crystal, space group, case, method, remark, result, experiment
pyrophanite (manganese(II) titanate), "R3̄, #148", -, r2SCAN+rVV10, -, formation energy -2.88 eV per atom, "formation enthalpy -1358.6 kJ/mol (pyrophanite, 298.15 K)"
stibnite antimony(III) sulfide, "Pnma, #62", -, GGA-PBE, -, static dielectric constant 56.4, "static permittivity 15 (stibnite, in the basal plane, 298 K, at 1 kHz)"
Tl2CeP2S7, P21/c, -, r2SCANh, -, calculated band gap 2.74 eV, -
cesium tetrachlorocuprate(II), "Pnma, #62", -, PBE+D3, -, longitudinal speed of sound 2.32 km/s; transverse speed of sound 1.05 km/s; Debye temperature 107 K, -
rock salt yttrium monoantimonide, -, -, "PBEsol, Reuss's bound at 300 K, on the crystal relaxed again in that", -, bulk modulus 63 GPa, bulk modulus 58 GPa
Zn2SiO4, R-3, -, optB88-vdW, -, volume 12.7 Å³ per atom, volume 12.46 Å³/atom (diffraction)
LaNi₁₂B₆, "Cmc2₁, #36", -, r2SCAN+rVV10, -, lattice constant a 9.515 Å; lattice constant b 7.332 Å; lattice constant c 10.970 Å, "a = 9.598, b = 7.414, c = 11.075 Å (diffraction, on the paper's own axes)"
grossite CA2, -, -, GGA-PBE, -, formation energy -3.04 eV per atom, formation enthalpy -4025.8 kJ/mol (298 K)
PrNi₅, "P6/mmm, #191", -, LDA, 4f moments left out, spin moment of Ni 0.09 μB, -
half-Heusler ErPdBi, -, -, r²SCAN, -, lattice constant a 6.637 Å, "a = 6.595 Å (300 K, powder X-ray diffraction)"
CeCu₂Si₂, "I4/mmm, #139", -, GGA-PBE, -, isotropic shear modulus 74.4 GPa; isotropic Young's modulus 183 GPa; isotropic Poisson's ratio 0.232; elastic constant C11 208 GPa; elastic constant C12 49.8 GPa; elastic constant C13 80.7 GPa, -
alpha-tellurium(IV) oxide, -, on the r2SCAN structure, "r2SCAN with independent particles and HSE06's gap, at 589 nm", -, refractive index 2.29; birefringence 0.126, "refractive index 2.26 (at 633 nm), size of the birefringence 0.16 (paratellurite, single crystal, at 589 nm)"